DFT results

## GaAlSb2 (I-42d)
HSE results
theoretical E_g: 1.43 eV

## orthorhombic Y₃SbO₇ (Cmcm)
HSE results
theoretical E_g: 4.82 eV

## tetragonal Si₅O₄Se₆ (P4₂/m)
r²SCAN results
theoretical E_g: 3.25 eV

## Sr7ZnMn16F48 (P3)
HSE results
theoretical E_g: 4.59 eV

## rhombohedral Hf₃GeB₄ (R-3m)
r²SCAN results
theoretical E_g: 0.00 eV

## monoclinic Cu₂MgZrO₄ (P2/m)
r²SCAN results
theoretical E_g: 2.09 eV

## trigonal PbGeTeO₆ (P312)
HSE results
theoretical E_g: 3.46 eV

## triclinic Lu₇AgGe₄O₂₀ (P1)
HSE results
theoretical E_g: 1.86 eV

## tetragonal RbNi₉CuZn₈Te₂ (I-4m2)
r²SCAN results
theoretical E_g: 0.00 eV

## hexagonal BaTiO₃
HSE results
theoretical E_g: 3.36 eV
experiment: BaTiO3 (P4mm): band gap 3.1 eV (single crystal)

## Na2Ba3HgPo2Te2 (P4/nmm)
r2SCAN+rVV10 results
theoretical E_g: 1.33 eV

## monoclinic HfGeO₄ (P2₁/c)
G0W0 with spin-orbit coupling results
theoretical E_g: 5.85 eV

## monoclinic Lu₄Al₂O₉ (P2₁/c)
HSE results
theoretical E_g: 5.77 eV

## hexagonal TmNb₃MoS₈ (P6₃/mmc)
r²SCAN results
remark: 4f levels left out
theoretical E_g: 0.50 eV

## hexagonal Lu₃Zr₂Bi₃ (P6₃/mcm)
HSE results
theoretical E_g: 0.00 eV

## orthorhombic K₂Sr₂NiAs₂S₂ (Cmcm)
HSE results
theoretical E_g: 1.67 eV

## Ta4NbC5 (P63/mmc)
r²SCAN results
theoretical E_g: 0.00 eV

## monoclinic AcCuTeS (P2₁/c)
HSE results
theoretical E_g: 1.40 eV

## triclinic Tb₆PtBr₁₀ (P-1)
HSE results
remark: 4f levels left out
theoretical E_g: 1.07 eV

## Zn2GeSiN4 (I-4)
HSE results
theoretical E_g: 3.98 eV

## monoclinic TaOI₂ (C2/m)
HSE results
theoretical E_g: 1.68 eV

## 1T-ZrS₂
evGW0 results
theoretical E_g: 2.15 eV
experiment: band gap 1.68 eV (1T)

## h-GaTe
HSE results
theoretical E_g: 0.89 eV
experiment: GaTe (P63/mmc): smallest direct gap 1.45 eV (film, optical transmission)

## orthorhombic Ca₈Ga₁₂O₂₅(O₂) (Cmm2)
HSE results
theoretical E_g: 4.21 eV